Ba₂FeWO₆ double perovskite [Fm3̄m, no. 225], Al_Fe defect, 1 in every 4 substituted
functional: HSE06 hybrid DFT
net spin moment of the cell: 11 μB
largest spin moment on one atom: 3.611 μB

orthorhombic Ca₂AgZn₃Sn₄ [C222, no. 21], Ge_Sn defect (site 2 of 3), 1 in every 12 substituted
functional: SevenNet-l3i5 (machine-learned potential)
substitution energy: 0.00 eV

tetragonal IrRh₅S₈ [I4̄m2, no. 119], neutral Cᵢ defect, 28 atoms per supercell, pure elements as reference
functional: PET-OMat-S (machine-learned potential)
defect formation energy: 2.52 eV

rhombohedral MgTi₃O₆(112̄0) [R3̄, no. 148], film thickness 7.7 Å
functional: HISS
ionization energy: 5.07 eV

Mo [Im-3m]
functional: SG4
volume: 15.4 Å³/atom
expt.: volume 15.59 Å³/atom (diffraction)

La2Se2HF [P-6m2], neutral La vacancy (next to 3 F), 24-atom cell
functional: r2SCAN+D3(BJ)
remark: doubtful: the moment doesn't fit the electron count, so bands are partly filled on this k-mesh
theoretical widest gap near the Fermi level: 2.617 eV
theoretical gap between filled and empty levels: 0.000 eV

monoclinic Ga₃Al₂P₄Sb [Cm, no. 8], Sn_Al defect (next to 4 P), 1 in every 6 substituted
functional: r2SCAN meta-GGA
lattice constant a: 13.20 Å
lattice constant b: 3.993 Å
lattice constant c: 9.734 Å
mean distance from the doped site to its 4 nearest neighbours: 2.573 Å
change in volume per atom: 1.736 %

tetragonal BaSrPo₂ [P4/mmm, no. 123]
functional: DFT (PBEsol)
elastic Debye temperature: 155.8 K

RbZnInAs2 [C2/m], (100) surface, 20.2 Å film
functional: r2SCAN meta-GGA
electron affinity: 3.19 eV

Ta2WMoO11 [R3m], sheet, 1 layer
functional: HSE06 hybrid DFT
remark: doubtful
hole mass (harmonic mean over directions): 1.484 m_e

orthorhombic Hf₄ZrSnN₈ [Amm2, no. 38]
functional: r2SCAN meta-GGA
energy of formation: -1.55 eV/atom

rhombohedral CoPtNi₃(112̄0) [R3m, no. 160], film thickness 6.4 Å
functional: DFT (PBEsol)
mean distance to the nearest neighbour: 2.378 Å
distance between the film's outermost nuclei: 5.388 Å
shortest distance between two atoms: 2.291 Å

In2Al3P2As3 [Cm], neutral Al-on-P antisite (next to 4 Al), 30-atom cell, from the pure elements
functional: mBEEF
remark: doubtful: it includes the strain energy of another functional's geometry
defect formation energy: 3.97 eV

tetragonal TiTa₂NbC₄ [P4/mmm, no. 123]
functional: PET-OMat-S (machine-learned potential)
lowest optical phonon at the zone centre (negative if imaginary): 108.9 cm⁻¹

hexagonal HfNiAl(101̄0) [P6̄2m, no. 189], film thickness 11.8 Å
functional: DFT (PBEsol)
density of states within about 0.2 eV of the Fermi level: 0.595 states/eV per atom

monoclinic AlNbO₄(001) [P2/c, no. 13], film thickness 4.9 Å
functional: HSE06 hybrid DFT
mean distance to the nearest neighbour: 1.820 Å
distance between the film's outermost nuclei: 4.037 Å
shortest distance between two atoms: 1.794 Å